First-principles data

DFT (LDA) predicts that WMoSe2Te2 in P3m1 has a volume of 22 Å3/atom. DFT (LDA) gives NbMo$_2$CrN$_4$ in P$\bar{3}$m1, No. 164 a volume of 9 Å3/atom. revPBE gives Hg$_6$S$_5$Te in P3m1, No. 156 a volume of 29 Å3/atom. PBE+D3(BJ) predicts that AgGaOSe in Pmm2, No. 25 (at 2 GPa) has a volume of 18 Å3/atom. DFT-PBE gives BaCo$_2$CN in Fmmm, No. 69 (+3% biaxial strain in the (001) plane) a volume of 18 Å3/atom. GFN1-xTB (tight binding) gives ordered Si$_{0.75}$Sn$_{0.25}$ in P$\bar{4}$m2, No. 115 (-1.6% biaxial strain in the (001) plane) a volume of 24 Å3/atom. DFT-PBE gives Li2MgSnGe2 in R3m (+1.6% biaxial strain in the (0001) plane) a volume of 22 Å3/atom. DFT-PBEsol gives CsCl-type AgZn (-1% uniaxial strain along [111]) a volume of 15 Å3/atom. Experiment gives unstrained AgZn (Pm-3m) a volume of 15.72 Å³/atom (diffraction). PET-MAD-S 1.6 (machine-learned potential) predicts that Pb$_6$SnS$_7$ in R$\bar{3}$m, No. 166 (at 3 GPa) has a volume of 25 Å3/atom. DFT-PBE gives Hf$_2$TiMoN$_4$ in R3m, No. 160 a volume of 11 Å3/atom. MACE-MPA-0 (machine-learned potential) predicts that NaCl-type sodium hydride has a volume of 14 Å3/atom. As measured, it has a volume of 14.53 Å³/atom (diffraction). MACE-MPA-0 (machine-learned potential) gives AgCu4NiSn2 in Amm2 (+0.5% biaxial strain in the (100) plane) a volume of 15 Å3/atom.